Computed values

GFN1-xTB (tight binding) predicts that trigonal ordered MoS1.75Se0.25 (P3m1) (remark: doubtful: it relaxed to a cell whose proportions differ from the given one's by over 8%) has a C13 of 11.16 GPa, a C33 of 79.04 GPa, a C44 of 6.72 GPa and a polycrystalline Poisson's ratio ν (Hill average) of 0.302.

PBE predicts that rhombohedral HfSc2BaO6 (R32) has a heat of formation of -3.17 eV/atom.

r²SCAN+rVV10 predicts that AlB5N4P2 (Cm) has a theoretical minimum direct band gap of 1.460 eV.

PET-OMAD-S (machine-learned potential) predicts that monoclinic ordered Ta0.5Nb0.5W (Pm) has an energy relative to the ordered P2/m structure of -2.844 meV per atom.

PBEsol predicts that hexagonal Al3Hg (P-6m2) has a lowest zone-center optical phonon frequency (negative if imaginary) of 42.75 cm⁻¹.

PBEsol predicts that cubic RuFe (Pm-3m) (under biaxial strain of +1% in the (001) plane) has a density of 10.45 g/cc, an average nearest-neighbor distance of 2.531 Å, a shortest Ru nearest-neighbour distance of 2.531 Å, a distance from Ru to its farthest first-shell neighbor of 2.531 Å and an out-of-plane strain normal to (001) of -1.952 %.

PET-OMAD-S (machine-learned potential) gives Ge3STe2 (I4/mmm) (remark: without LO-TO splitting) an ω_max(Γ) of 157 cm⁻¹.

PBE+rVV10L gives rhombohedral Ga2YScN4 (R3m) a theoretical minimum direct band gap of 1.138 eV.

MS2 predicts that beta-LiAl (Fd-3m) (at 8 GPa) has a mean density of states in a window of roughly ±0.2 eV centred on EF of 0.083 states/eV per atom.

PBEsol gives rhombohedral ZrMg (R-3m) a mean density of states in a window of roughly ±0.2 eV centred on EF of 0.572 states/eV per atom and a mean Fermi velocity ⟨vF⟩ of 4.313 10⁵ m/s.

PBEsol gives tetragonal Ga2NAs (P-4m2) a heat of formation of -0.15 eV/atom.

PBE gives HfSnSi2O8 (P2) (+1% biaxial strain in the (010) plane) a conduction-band effective mass of 0.45 m_e.

PET-OMat-S (machine-learned potential) predicts that Al5InSb6 (P31m) has a cell volume per atom of 31.2 Å³/atom.

PBEsol predicts that monoclinic Cd4PbS5 (C2/m) has a cell volume per atom of 20.7 Å³/atom.

PBEsol predicts that HfTa2NbC4 (I4/mmm) (+2.25% biaxial strain in the (110) plane) has an a of 4.503 Å, a lattice constant c of 9.156 Å, a density of 12.19 g/cc, an average nearest-neighbor distance of 2.252 Å, a shortest C nearest-neighbour distance of 2.252 Å and a distance from C to its farthest first-shell neighbor of 2.293 Å.

r²SCAN predicts that Zn8SnSiGe2 (I4/mmm) has a mean density of states in a window of roughly ±0.4 eV centred on EF of 0.192 states/eV per atom.

When ZnS (β, F-43m) is measured, the band gap is 3.66 eV. HSE06 gives 21R-ZnS (R3m) (started as R3m (form 1)) a theoretical minimum direct band gap of 3.438 eV.

MACE-MPA-0 (machine-learned potential) gives hexagonal AlSrGe (P-6m2) a cell volume per atom of 25.6 Å³/atom.

GW (G0W0@PBE) predicts that ZrPtS4 (P2/m) (-4.5% uniaxial strain along [010]) has a theoretical minimum direct band gap of 1.253 eV.

PBEsol gives orthorhombic Ti2ZrBa3O9 (Cmm2) (+1.6% biaxial strain parallel to (100), zero out-of-plane strain) an energy relative to the unstrained structure of 6.436 meV per atom and an average in-plane stress (tensile positive) of 4.904 GPa.

PBE0 predicts that Cd4SeTe3 (R3m) (+3% biaxial strain in the (10-10) plane) has a theoretical band gap Eg of 1.37 eV.

PBEsol predicts that tetragonal ZnPdAu3Co3 (P4mm) (in the Co3Pt3PdZn lattice) has an average nearest-neighbor distance of 2.605 Å and an average Au-site bond length (12 nearest neighbors) of 2.662 Å.

Experimentally, unstrained MoS2 (2H, P63/mmc) has a hole mass of 0.8 m_e (in the basal plane, 20 K, ARPES). GLLB-SC gives rhombohedral MoS2 (R3m) (in the MoSe2 lattice) a mh* (harmonic average over directions) of 0.810 m_e.

CHGNet 0.3.0 (machine-learned potential) predicts that orthorhombic NbInS4 (Cmmm) (P = 6 GPa) has a cell volume per atom of 21.4 Å³/atom.